Computed values

With PBE, we obtain for monoclinic In5GaAl2P6As2 (space group Cm) a mean Ga–neighbor distance (4 nearest neighbors) of 2.432 Å and a mean In–neighbor distance (4 nearest neighbors) of 2.576 Å.

Calculations on hexagonal manganese bismuthide (space group P6_3/mmc) with MS2 yield a density of states within about 0.2 eV of the Fermi energy of 0.428 states/eV per atom, an average Fermi velocity of 5.843 10⁵ m/s, a spin polarization near the Fermi level of 6.33 % and a largest local magnetic moment (spin contribution) of 3.526 μB. Experimentally, MnBi (P63/mmc) has an ordered moment of 3.9 μB (single crystal, for Mn, 5 K, single-crystal neutron diffraction).